Simulation summary

KNCO (space group R3m); HSE06 hybrid DFT; atomic volume 20.4 Å³ per atom
ordered Ba0.125Sr0.875Sn2 (space group Pm); HSE03; atomic volume 33.8 Å³ per atom
MnCu4In (space group F-43m), +1% uniaxial deformation along [110]; PET-OMat-S (machine-learned potential); atomic volume 14.2 Å³ per atom
tetradymite-type Sb2SeTe2 (space group R-3m); HSE06+D3(BJ); atomic volume 28.7 Å³ per atom; vs experimental value: volume = 30.32 Å³/atom (302 K, diffraction)
Ta5Mo (space group Cmmm); DFT (PBEsol); atomic volume 17.2 Å³ per atom
ZnAlPSe (space group R3m); WC; atomic volume 21.3 Å³ per atom
Cu2In4SbPTe4 (space group C222); r2SCAN meta-GGA; atomic volume 30.3 Å³ per atom
Zr4Se3S (space group I4mm); GFN1-xTB (tight binding) (remark: doubtful: it relaxed to a cell whose proportions differ from the given one's by over 8%); atomic volume 21.6 Å³ per atom